formula & symmetry & lab value & method & volume [Å3/atom] \\
\hline
LiNb$_3$O$_8$ & C2/c, No. 15 & LiNb3O8 (P21/c): volume 11.39 Å³/atom (diffraction) & r2SCAN meta-GGA & 11.5 \\
MnO$_5$V$_2$ & Cmcm, No. 63 & - & r2SCAN+U & 11.4 \\
B$_2$K$_3$Nb$_3$O$_{12}$ & P31m, No. 157 & volume 13.16 Å³/atom (diffraction) & r2SCAN meta-GGA & 13.3 \\
Ruddlesden-Popper Ba$_2$O$_4$Pb & I4/mmm, No. 139 & volume 17.44 Å³/atom (diffraction) & r2SCAN meta-GGA & 17.8 \\
beta-O$_2$Se & - & O2Se (P42/mbc): volume 14.65 Å³/atom (173 K, diffraction) & r2SCAN+rVV10 & 13.9 \\
CaMnO$_6$Sr$_3$ & R-3c, No. 167 & - & r2SCAN+U & 13.8 \\
FePSe & P2$_1$/c, No. 14 & - & r2SCAN meta-GGA & 14.4 \\
CaCuMg$_{30}$O$_{32}$ & P4/mmm, No. 123 & - & r2SCAN meta-GGA & 9.4 \\
SrNi5As3 & Cmcm & - & r2SCAN meta-GGA & 14.9 \\
LaPPd & P6$_3$/mmc, No. 194 & - & r2SCAN meta-GGA & 21.1 \\
Se$_4$V & C2/c, No. 15 & - & r2SCAN+rVV10 & 24.5 \\
CrF$_5$Sr & C2/c, No. 15 & - & r2SCAN+U & 15.7 \\
BaO$_6$PdTe & P312, No. 149 & - & r2SCAN meta-GGA & 15.3 \\
B$_2$Ba$_4$N$_4$O & Cmce, No. 64 & volume 19.11 Å³/atom (diffraction) & r2SCAN meta-GGA & 19.2 \\
hexagonal H$_3$O$_3$Y & P6$_3$/m, No. 176 & volume 8.59 Å³/atom (diffraction) & r2SCAN meta-GGA & 8.6 \\
CdCu$_2$Se$_3$SnTe & Cm, No. 8 & - & r2SCAN+rVV10 & 25.5 \\